Simulation summary

Task: estimate the r²SCAN+rVV10 result for As8 Te3 in R$\bar{3}$m, no. 166 (remark: doubtful: the k-mesh, or the interpolation on it, may be too coarse).
Answer: density of states within about 0.4 eV of the Fermi level 0.181 states/eV per atom

Q: What does MS2 give for Br6 Os1 Tl1 in R$\bar{3}$m, no. 166 (under uniaxial strain of +1.5% in the [11$\bar{2}$0] direction)?
A: The net magnetic moment is 0.0 μB per atom.

Task: estimate the DFT (PBEsol) result for Ag1 Cl1 H2 O1 in Pmma, no. 51 ((001) biaxial strain, ε = -2%).
Answer: calculated band gap 1.4 eV

Q: What does PET-MAD-S 1.6 (machine-learned potential) give for cubic NiP$_2$ in Pa$\bar{3}$, no. 205?
A: The volume is 13 Å³ per atom.
In the lab, NiP2 (C2/c) shows a volume of 14.50 Å³/atom (diffraction).

Task: estimate the OFR2 result for L10 PtCo in P4/mmm (remark: not the ground state).
Answer: density of states within about 0.4 eV of the Fermi level 1.219 states/eV per atom and largest spin moment on one atom 1.700 μB
Measurements on it find an ordered moment of 1.7 μB (for Co, on a powder).

Task: estimate the HSE06+D3 result for fcc Rn.
Answer: volume 77 Å³ per atom

Q: What does r²SCAN+SOC give for Au1 Ca8 Pd5 Zn2 in Fmm2, no. 42 (Fmm2 ordering, 50% unlike pairs) (remark: doubtful: it includes the strain energy of another functional's geometry)?
A: The energy relative to the Fmm2 order with 33% unlike pairs is 14.12 meV/atom.

Task: estimate the MS-PBEl result for HfCrNb2C4 in C2/m (spins ferromagnetic).
Answer: density of states within about 0.4 eV of the Fermi level 0.284 states/eV per atom, spin polarisation near the Fermi level -4.02 % and largest spin moment on one atom 2.302 μB

Task: estimate the MACE-MPA-0 (machine-learned potential) result for Sc2FeAl4Sn2 in I4/mmm.
Answer: shear modulus (Hill average) 40.10 GPa, Young's modulus (Hill average) 104.1 GPa, elastic constant C11 151.4 GPa, elastic constant C12 51.88 GPa, elastic constant C13 46.40 GPa and elastic constant C33 180.6 GPa

Task: estimate the GFN1-xTB (tight binding) result for Sn6Si3C in R3m.
Answer: volume 25 Å³ per atom

Task: estimate the PET-OMat-S (machine-learned potential) result for Mo8Co in I4/mmm.
Answer: volume 15 Å³ per atom

Task: estimate the AM05 result for Cr1 Si6 V2 in C222, no. 21 ((100) biaxial strain, ε = +3%).
Answer: density of states within about 0.2 eV of the Fermi level 0.637 states/eV per atom

Task: estimate the DFT (PBEsol) result for Mg1 S1 Te3 Zn3 in Amm2, no. 38.
Answer: hole mass (harmonic mean over directions) 0.233 m_e

Task: estimate the GW (G0W0@r²SCAN) result for O2 S1 in Aea2, no. 41 (under uniaxial strain of +2% in the [010] direction).
Answer: calculated smallest direct gap 7.689 eV

Q: What does DFT (r2SCAN) give for La1 O6 Sn2 Ta1 in R$\bar{3}$, no. 148?
A: The calculated band gap is 2.9 eV.

Q: What does SevenNet-0 (machine-learned potential) give for Al10 As1 B2 P7 Sb4 in Cm, no. 8 (remark: without LO-TO splitting)?
A: The highest zone-center phonon frequency is 718 cm⁻¹.

Task: estimate the r²SCAN+D3(BJ) result for C10H8As3O6Nb in C2 (remark: doubtful).
Answer: hole mass (harmonic mean over directions) 6.552 m_e

Task: estimate the DFT (r2SCAN) result for Sn1 Te2 in Pa$\bar{3}$, no. 205 ((111) biaxial strain, ε = +1.5%).
Answer: volume 37 Å³ per atom

Q: What does PET-OMat-S (machine-learned potential) give for Ni3Al5 in C2/m?
A: The bulk modulus is 111 GPa.

Q: What does DD-RSH-CAM give for Cl6 Cs1 Ta1 in R$\bar{3}$, no. 148?
A: The calculated smallest direct gap is 5.562 eV.

Task: estimate the DFT (PBEsol) result for Cd2 Cu2 S1 Se3 in Cmmm, no. 65.
Answer: formation energy -0.2 eV per atom

Task: estimate the SCAN+rVV10 result for Bi2 Na2 O2 S1 Se1 in Cmm2, no. 35 (Cmm2-type ordering) (remark: doubtful: it includes the strain energy of another functional's geometry).
Answer: energy relative to the P4mm order 1.463 meV/atom

Q: What does OFR2 give for Mg1 O3 Zn2 in P3m1, no. 156?
A: The volume is 12 Å³ per atom.

Task: estimate the DFT (r2SCAN) result for In1 N2 Ti7 in Fm$\bar{3}$m, no. 225.
Answer: Poisson's ratio (Hill average) 0.324, longitudinal speed of sound in a polycrystal 6.872 km/s, transverse speed of sound in a polycrystal 3.507 km/s and elastic Debye temperature 479.5 K

Q: What does r²SCAN+rVV10 give for rutile TiO$_2$ (remark: doubtful: it includes the strain energy of another functional's geometry)?
A: The formation energy is -3.4 eV per atom.
Experiment gives it a formation enthalpy of -912 kJ/mol (rutile, 298 K).

Task: estimate the MACE-MPA-0 (machine-learned potential) result for S1 Se1 Zn2 in Cm, no. 8 (under uniaxial strain of +1% in the [100] direction).
Answer: volume 22 Å³ per atom

Task: estimate the AM05 result for Co4 La1 Nb1 in F$\bar{4}$3m, no. 216.
Answer: density of states within about 0.2 eV of the Fermi level 1.322 states/eV per atom

Q: What does DFT (r2SCAN) give for Ag1 Ba1 Cu1 Sb2 in P4/nmm, no. 129?
A: The density of states within about 0.2 eV of the Fermi level is 0.364 states/eV per atom.

Task: estimate the hybrid DFT (HSE06) result for RuTi2O6 in P312 (-0.75% biaxial strain in the (0001) plane).
Answer: largest spin moment on one atom 1.435 μB

Task: estimate the rev-vdW-DF2 result for MnPt2Se6 in C2/m (spins alternating (110) planes).
Answer: largest spin moment on one atom 2.918 μB and energy relative to the ferromagnetic start 9.76 meV per Mn atom

Q: What does DFT (PBEsol) give for Ga2Te5 in I4/m (remark: doubtful)?
A: The mean electron effective mass is 0.15 electron masses.

Task: estimate the DFT (PBEsol) result for body-centered cubic V (under uniaxial strain of +0.75% in the [111] direction).
Answer: volume 13 Å³ per atom
In experiments on unstrained V (Im-3m), the volume is 13.82 Å³/atom (diffraction).